hexagonal MoP by PBE => mean atomic volume 14.5 Å3/atom [observed: volume = 14.35 Å³/atom (diffraction)]
Al4BSbAs4 (Imm2) by PBEsol => mean atomic volume 21.9 Å3/atom
CoAl2 (I4/mmm) by EAM (force field) (remark: doubtful: it relaxed to a cell whose proportions differ from the given one's by over 8%) => mean atomic volume 15.2 Å3/atom
1T-SnSe2 by SevenNet-l3i5+D3(BJ) (machine-learned potential) => mean atomic volume 26.2 Å3/atom [observed: volume = 25.74 Å³/atom (diffraction)]
GaAs (I-4m2) by MACE-MPA-0 (machine-learned potential) => mean atomic volume 23.6 Å3/atom [observed: GaAs (F-43m): volume = 22.59 Å³/atom (diffraction)]
SnGeSi4O12 (C2) by PBE => mean atomic volume 14.2 Å3/atom
YInSc2Al2N6 (C2) by PBE => mean atomic volume 11.4 Å3/atom
Ta4V (Fmmm) by PBEsol => mean atomic volume 16.8 Å3/atom